At the r²SCAN+D3(BJ) level, silver tricyanomethanide (Ima2) shows a lattice parameter a of 7.853 Å, a b lattice parameter of 9.578 Å, a c lattice constant of 6.375 Å, a calculated density of 2.742 g/cc, a mean nearest-neighbour distance of 1.310 Å and a mean interlayer spacing ⟨d⟩ of 4.789 Å. Experimentally, it has a = 8.008, b = 10.072, c = 6.228 Å (single crystal, 250 K, single-crystal X-ray diffraction, on the paper's own axes). According to r²SCAN, Y3RhAl3Ge2 (P-62m) has a lattice parameter a of 6.952 Å, a c lattice constant of 4.228 Å, a calculated density of 5.591 g/cc, a mean nearest-neighbour distance of 2.744 Å and a mean interatomic distance between aluminum and its 6 nearest neighbouring atoms of 2.717 Å.